Formula; Space group; Case; Method; Remark; Result; measured
barium fluorogermanate (BaGeF6); R-3m; +0.8% biaxial strain parallel to (0001); WC; without LO-TO splitting; highest zone-center phonon 574 cm⁻¹; -
Ge2SiN4; I-42d; -2% biaxial strain parallel to (001); LDA; -; electron effective mass 0.33 electron masses; -
BaSnHfTiO6; F-43m; -; RPBE; -; electron effective mass 0.78 electron masses; -
Zn2SeTe; P3m1; +2% biaxial strain in the (0001) plane; PBEsol; -; strain normal to the (0001) plane -1.135 %; -
MoNbLiO6; R3; -; PBE; -; "density 4.395 g/cm³; mean distance to the nearest neighbour 1.859 Å; lattice constant a 5.270 Å; lattice constant c 13.75 Å; mean distance from the Mo site to its 6 nearest neighbours 1.947 Å"; -
B2 FeCo; Pm-3m; -3.6% biaxial strain parallel to (001); PBEsol; -; lowest optical phonon at the zone centre (negative if imaginary) 256.7 cm⁻¹; -
alpha-trisilicon tetranitride; -; -0.5% biaxial strain parallel to (11-20); GFN1-xTB (tight binding); -; volume 11.4 Å³ per atom; unstrained Si3N4 (P31c): volume = 10.49 Å³/atom (diffraction)
V2GaO4; Fd-3m; -; PBEsol; -; density of states within about 0.4 eV of the Fermi level 0.652 states/eV per atom; -
ordered In0.75Ga0.25Te; -; nanosheet, biaxial strain ε∥ = +4.5%; HSE06@PBE; -; calculated smallest direct gap 1.197 eV; -
MoZrN2; P-6m2; -; PBEsol; -; formation energy -1.09 eV per atom; -
ordered Ta0.25Nb0.75S2; P2/m; +1.5% biaxial strain parallel to (001); PBE; -; volume 20.0 Å³ per atom; -
NiSbSe4; P2/m; -; revPBE; -; density of states within about 0.2 eV of the Fermi level 0.534 states/eV per atom; -
Au2Th; P6/mmm; at p = 6 GPa; r2SCAN; -; lowest optical phonon at the zone centre (negative if imaginary) 68.95 cm⁻¹; -
LiNaAsPN4; I-4; uniaxial strain ε = +1.5% along [001]; LDA; -; electron effective mass 0.54 electron masses; -
Au2Mn; I4/mmm; +0.8% biaxial strain parallel to (001); optB86b-vdW; -; magnetic moment 1.33 μB per atom; unstrained Au2Mn (tetragonal, I4/mmm): saturation moment per atom = 1.13 μB (in a saturating field, field-induced ferromagnetic state, fields up to 300 kOe, pulsed-field magnetization)
Ba2ZrTiO6; Fm-3m; -; revPBE; doubtful: it includes the strain energy of another functional's geometry; formation energy -3.00 eV per atom; -